First-principles data

With PBE+SOC, we obtain for wurtzite cadmium oxide a softest optical mode frequency at q = 0 (negative if unstable) of 54.79 cm^-1.

With DFT (PBEsol), we obtain for orthorhombic PbSi<sub>3</sub>C<sub>4</sub> in No. 38 a formation energy from the elements of 0.3 eV per atom.

With PET-OMat-S (machine-learned potential), we obtain for AgIr3Ni2 in P3m1 a formation energy from the elements of 0.2 eV per atom.

Calculations on hexagonal TiNbS<sub>4</sub> in No. 187 with GFN1-xTB (tight binding) yield an electronic density of states near the Fermi level (within about 0.2 eV) of 1.034 states/eV per atom.

With Stillinger-Weber (force field), we obtain for cubic ordered Cd<sub>0.75</sub>Hg<sub>0.25</sub>Te in No. 215 (at a pressure of 2 GPa) an average volume per atom of 32 A^3/atom.

Calculations on rhombohedral Al<sub>3</sub>B<sub>2</sub>P<sub>2</sub>As<sub>3</sub> in No. 160 with MACE-MPA-0 (machine-learned potential) (remark: without LO-TO splitting) yield a top zone-centre optical mode of 474 cm^-1.

Calculations on hcp magnesium in No. 194 (-3.6% (11-20) biaxial strain, out-of-plane dimension fixed) with DFT-LDA yield a theoretical energy band gap of 0.0 eV. When unstrained Mg (P63/mmc) is measured, the band gap is 0 eV (a metal, no gap).

With DFT-LDA, we obtain for rhombohedral ordered In<sub>0.5</sub>Ga<sub>1.5</sub>O<sub>3</sub> in No. 146 (uniaxially strained by +1.5% along [0001], zero transverse strain) a theoretical lowest direct bandgap of 2.128 eV. In experiments on In0.5Ga1.5O3 (alloy, monoclinic beta-Ga2O3 type (dominant), C2/m), the band gap is 4.55 eV (film).

With DFT (PBEsol), we obtain for B1 lanthanum monosulfide a c<sub>44</sub> of 23.08 GPa, a Poisson's ratio ν<sub>H</sub> in the Hill approximation of 0.293, an aggregate compressional wave velocity V<sub>P</sub> of 5.060 km/s, a transverse elastic wave velocity in the polycrystal of 2.738 km/s and an elastic Debye temperature θ<sub>D</sub> of 313.2 K. In experiments on it, the Debye temperature is 276 K (calorimetric, low-temperature specific heat).

With DFT (PBEsol), we obtain for Sn3SiO8 in P2 (+3% uniaxial strain along [100], other dimensions held) an avg. NN distance r<sub>NN</sub> of 1.917 Å, a minimum distance from O to its nearest neighbors of 1.806 Å and a maximum first-shell O–neighbour separation r<sub>max</sub> of 2.107 Å.

With DFT (PBE), we obtain for tetragonal ordered Si<sub>0.75</sub>Sn<sub>0.25</sub> in No. 115 a mass per unit volume of 3.531 g/cm³, an avg. NN distance r<sub>NN</sub> of 2.454 Å, an a-axis lattice constant of 4.061 Å, a c-axis length of 5.789 Å and a mean Sn-site bond distance (CN = 4) of 2.581 Å.

Calculations on half-Heusler NiHfSi with DFT (PBE) (remark: without LO-TO splitting) yield a top zone-centre optical mode of 297 cm^-1.

Calculations on cubic NiBa<sub>2</sub>SbO<sub>6</sub> in No. 225 with PBE+U yield an a-axis lattice constant of 8.253 Å.

With DFT (PBEsol), we obtain for RuFe6 in C2/m (+1.5% uniaxial strain along [010]) a total magnetic moment per atom of 2.0 μB per atom.

With DFT (PBE), we obtain for rocksalt barium selenide in No. 225 (at a pressure of 1.5 GPa) an average volume per atom of 36 A^3/atom. When BaSe (Fm-3m) at ambient pressure is measured, the volume is 35.94 Å³/atom (diffraction).

With GW (G0W0 from PBE), we obtain for monoclinic hafnium trisulfide in No. 11 (+4.5% equibiaxial strain in (001)) a theoretical lowest direct bandgap of 2.092 eV. Measurements on HfS3 (monoclinic ZrSe3-type, P21/m) find a smallest direct gap of 2.3 eV (nanostructure, UV-vis-NIR absorption).

With DFT (PBEsol), we obtain for rhombohedral Sr<sub>3</sub>P<sub>2</sub>O<sub>8</sub> in No. 166 (same cell size and shape as Ba<sub>3</sub>P<sub>2</sub>O<sub>8</sub>) an avg. NN distance r<sub>NN</sub> of 1.778 Å and an avg. 1NN shell distance (Sr site) of 2.819 Å.

With SevenNet-0 (machine-learned potential), we obtain for monoclinic ordered InP<sub>0.375</sub>As<sub>0.625</sub> in No. 6 (Pm-ordered, unlike-pair fraction 46%) (remark: without LO-TO splitting) a top zone-centre optical mode of 303 cm^-1.

Calculations on cubic Fe<sub>4</sub>ScCa in No. 216 with MACE-MPA-0 (machine-learned potential) yield an average volume per atom of 15 A^3/atom.

With rev-vdW-DF2, we obtain for cubic molybdenum disulfide in No. 205 (at a pressure of 1.5 GPa) an average volume per atom of 17 A^3/atom. In the lab, MoS2 (R3m) at ambient pressure shows a volume of 17.73 Å³/atom (diffraction).

Calculations on cubic MoCaSr<sub>2</sub>O<sub>6</sub> in No. 225 (same cell size and shape as Ba<sub>2</sub>CaMoO<sub>6</sub>) with DFT (PBE) yield a theoretical energy band gap of 2.0 eV. As measured, unstrained MoCaSr2O6 (P21/c) has a band gap of 2.7 eV (powder, diffuse reflectance).

Calculations on WTiO4 in Cmmm (+3% biaxial strain in the (010) plane) with DFT (PBE) yield an electronic density of states near the Fermi level (within about 0.2 eV) of 0.688 states/eV per atom.

Calculations on tetragonal SnSi<sub>2</sub>Ge<sub>3</sub> in No. 119 (-1.5% equibiaxial strain in (001)) with PBE0 yield a theoretical lowest direct bandgap of 1.481 eV.

With MACE-MPA-0 (machine-learned potential), we obtain for cubic Fe<sub>2</sub>Ni in No. 225 an incompressibility of 119 GPa. In the lab, Fe2Ni (alloy, Fm-3m) shows a bulk modulus of 101.6 GPa (298 K, adiabatic).